Computed values

Compound, Space group, Case, Functional, Remark, Result, experiment
tetragonal TiCo₂Al, P4/mmm, -, r2SCAN, -, "near-Fermi-level density of states (DOS, window half-width ≈ 0.2 eV) 0.305 states/eV per atom; mean carrier speed at the Fermi energy 4.402 10⁵ m/s; spin polarization around the Fermi energy 94.57 %; maximum local spin moment 0.883 μB", TiCo2Al (Fm-3m): ordered moment 0.35 μB (for Co)
rammelsbergite (nickel diarsenide), -, -, rev-vdW-DF2, -, average volume per atom 16.8 Å³/atom, volume 16.29 Å³/atom (diffraction)
ferrous selenide, -, 2D slab, HSE06, doubtful: this k-mesh is coarse for a metal, work function φ 4.41 eV, -
trigonal MgAl₂CGe, P3m1, -2.4% uniaxial strain along [0001], r2SCAN, -, cell length a 3.765 Å; c 6.144 Å; density ρ 3.586 g/cm3; average nearest-neighbor distance 2.266 Å; min. Mg–1NN distance 2.668 Å; first-shell Mg bond distance (max.) 2.903 Å, -
monoclinic TiTa₄VC₄, C2/m, +1% biaxial strain in the (001) plane, PET-OMat-S (machine-learned potential), -, "E_strain 3.343 meV per atom; average in-plane normal stress (+ tensile, − compressive) 4.348 GPa", -
Mg3Zn5O8, Pm, +2.25% shear strain between [001] and [010], PBEsol+D3, doubtful: the differences between the cells may be largely numerical noise or rounding, electron band mass 0.24 m_0, -
hexagonal SmCo₂Al₃, P6/mmm, +1% biaxial strain in the (0001) plane, r2SCAN, -, maximum local spin moment 5.296 μB, -
cubic LiAlFe₄Se₈, F4̄3m, on the lattice of LiAlCo4Se8, r2SCAN, -, net magnetization 0.74 μB/atom, -
orthorhombic Cd₂Ge₂SSeTe₂, Pmm2, -, PET-OMat-S (machine-learned potential), without LO-TO splitting, ω_max(Γ) 258 cm⁻¹, -
tetragonal Ba₂TiSnO₆, P4/mmm, -1.5% biaxial strain in the (001) plane, PBEsol, -, cell length a 4.006 Å; c 8.181 Å; density ρ 6.793 g/cm3; average nearest-neighbor distance 2.155 Å; min. Sn–1NN distance 2.003 Å; first-shell Sn bond distance (max.) 2.125 Å, -
Sr2ScNbO6, Amm2, -1.5% biaxial strain in the (010) plane, WC, -, "E_strain 5.750 meV per atom; average in-plane normal stress (+ tensile, − compressive) -4.713 GPa", -
trigonal ordered In₀.₅Ga₀.₅As, P3m1, -, PBE+D3, -, enthalpy of formation -0.27 eV/atom, -
hexagonal strontium titanium oxide, P6₃/mmc, -, RPBE, -, theoretical bandgap energy 1.86 eV, "SrTiO3 (cubic perovskite, Pm-3m): band gap 3.25 eV"
MgZnSSe, P3m1, -, PET-OMAD-S (machine-learned potential), -, average volume per atom 22.5 Å³/atom, -
orthorhombic titanium monosilicide, Cmmm, "+2% uniaxial strain along [010], other dimensions held", PBE, -, "near-Fermi-level density of states (DOS, window half-width ≈ 0.2 eV) 0.620 states/eV per atom; E_strain 2.616 meV per atom; uniaxial stress (+ tensile, − compressive) 2.658 GPa", -
monoclinic ordered Zr₀.₅Ti₀.₅O₂, C2/m, -, HSE03, -, theoretical bandgap energy 4.78 eV, "Zr0.5Ti0.5O2 (alloy, Pbcn): band gap 3.65 eV (diffuse reflectance at room temperature)"
antifluorite lithium selenide, -, -, HSE06@PBE, -, theoretical min. direct gap 4.418 eV, -
K2S3, Cmc21, -, r²SCAN+D3(BJ)-ATM, -, ε(0) 6.6, -
tetragonal GeSc₂Se₂Te₂, I4̄m2, -0.8% biaxial strain in the (001) plane, r2SCAN, -, perpendicular strain ε⊥ along the (001) normal 0.183 %, -
zinc-blende gallium(III) nitride, F4̄3m, "+3% uniaxial strain along [111], other dimensions held", HSE06@PBE, -, theoretical bandgap energy 2.44 eV, "unstrained GaN (zincblende, F-43m): band gap 3.3 eV (0 K)"
trigonal Mn₃PtCo₂Sb₃, P3m1, -, PET-OMat-S (machine-learned potential), -, enthalpy of formation -0.19 eV/atom, -
monoclinic Sn₃GeSi₂N₈, Pm, -3.6% biaxial strain in the (001) plane, PBE+D3, -, electron band mass 0.25 m_0, -
rock-salt titanium monocarbide, -, +0.75% biaxial strain in the (001) plane, PBEsol, -, density ρ 4.964 g/cm3; average nearest-neighbor distance 2.140 Å; min. C–1NN distance 2.140 Å; first-shell C bond distance (max.) 2.163 Å; perpendicular strain ε⊥ along the (001) normal -0.340 %, unstrained TiC (Fm-3m): density 4.9 g/cm³ (fibre)
W3MoS8, Imm2, "+2% biaxial strain in the (010) plane, other dimensions held", PBE, -, electron band mass 0.54 m_0, -